DFT results

According to PET-MAD-S 1.6 (machine-learned potential), TiRhAgSn in F-43m has a mean atomic volume of 17 Å3/atom.
At the PET-MAD-S 1.6+D3(BJ) (machine-learned potential) level, AuAgCl6 in P312 (at 0.5 GPa) shows a mean atomic volume of 23 Å3/atom.
According to GGA-PBEsol, Cd2OTe in I-42d has a mean atomic volume of 23 Å3/atom.
At the PET-OMAD-S (machine-learned potential) level, Sc3Pd2Ga4 in P-6 shows a mean atomic volume of 17 Å3/atom.
As measured, C13H11Br2N2Sb (Cm) at ambient pressure has a volume of 12.23 Å³/atom (120 K, diffraction). At the PET-MAD-S 1.6 (machine-learned potential) level, C13H11Br2N2Sb in Cm (at 4 GPa) shows a mean atomic volume of 10 Å3/atom.
According to HSE06, PtPd3Ni4 in I4/mmm (remark: doubtful) has a mean atomic volume of 14 Å3/atom.
According to r²SCAN, La6O6SeS2 in P-31m has a mean atomic volume of 20 Å3/atom.
According to r2SCAN+D3(BJ), GeI3F in Pnma (at 4.5 GPa) has a mean atomic volume of 30 Å3/atom.
According to GGA-PBEsol, La2Pd2Ag in Cmmm (-1% biaxial strain in the (001) plane) has a mean atomic volume of 23 Å3/atom.
According to HSE06, RbVBr6 in F-43m (+4.5% uniaxial strain along [001]) has a mean atomic volume of 38 Å3/atom.
According to r²SCAN, Hf4GaGeC2 in P-6m2 has a mean atomic volume of 16 Å3/atom.
At the r²SCAN level, CuGa2Te4 in Fmm2 shows a mean atomic volume of 29 Å3/atom.
According to PET-MAD-S 1.6 (machine-learned potential), Ag5F4I in I4/m has a mean atomic volume of 17 Å3/atom.
According to GGA-PBEsol, TiTaIrNi5 in Pmm2 has a mean atomic volume of 12 Å3/atom.
At the PET-OMat-S (machine-learned potential) level, Hf4MgC2As in P-6m2 shows a mean atomic volume of 17 Å3/atom.
According to GGA-PBEsol, double perovskite Ba2YSbO6 in Fm-3m has a mean atomic volume of 15 Å3/atom.
Measurements on TiS (R-3m) find a volume of 14.86 Å³/atom (diffraction). According to LDA, titanium(II) sulfide in P-6m2 has a mean atomic volume of 14 Å3/atom.
Experiment gives Fe2TlS3 (Cmcm) a volume of 22.03 Å³/atom (diffraction). According to GGA-PBEsol, Fe2TlS3 in Cmcm has a mean atomic volume of 19 Å3/atom.
At the vdW-DF2 level, AsSe2 in C2/m (at 8 GPa) shows a mean atomic volume of 23 Å3/atom.
According to PET-OMat-S (machine-learned potential), Hf3TaC2N2 in R-3m has a mean atomic volume of 12 Å3/atom.
According to SOGGA, ordered In0.6Al0.4P0.4Sb0.6 in R3m (+1.2% uniaxial strain along [1-100]) has a mean atomic volume of 28 Å3/atom.
Measurements on FeN (F-43m) find a volume of 9.99 Å³/atom (diffraction). According to r²SCAN, zinc-blende iron mononitride in F-43m has a mean atomic volume of 9 Å3/atom.
In experiments on CaTiN2 (Pmmn), the volume is 13.41 Å³/atom (293 K, diffraction). According to r²SCAN, CaTiN2 in Pmmn has a mean atomic volume of 13 Å3/atom.
According to GGA-PBEsol, FeAu in P4/mmm has a mean atomic volume of 14 Å3/atom.
Experimentally, Nb2O5 (C2/c) has a volume of 11.91 Å³/atom (diffraction). According to optB88-vdW, N-Nb2O5 in C2/m has a mean atomic volume of 14 Å3/atom.
As measured, MnNb2O6 (Pbcn) has a volume of 11.73 Å³/atom (diffraction). According to r2SCAN+rVV10, MnNb2O6 in P42/mnm has a mean atomic volume of 12 Å3/atom.
According to PET-OMAD-S (machine-learned potential), Sr2Cu2O5 in Pbam (+1.2% uniaxial strain along [100]) has a mean atomic volume of 12 Å3/atom.
According to PET-OMat-S (machine-learned potential), RuCuCo in P3m1 has a mean atomic volume of 12 Å3/atom.
According to GGA-PBEsol, Fe2Co3 in R-3m has a mean atomic volume of 11 Å3/atom.
At the EAM (force field) level, TiWCo9Cu in R3m (+1.5% uniaxial strain along [1-100]) shows a mean atomic volume of 12 Å3/atom.
Measurements on NO2 (P21/c) at ambient pressure find a volume of 13.54 Å³/atom (228 K, diffraction). At the LDA level, nitrogen dioxide in P-1 (at 6 GPa) shows a mean atomic volume of 9 Å3/atom.
According to N12, ordered HgS0.25Se0.5Te0.25 in R3m (+0.75% biaxial strain in the (10-10) plane) has a mean atomic volume of 30 Å3/atom.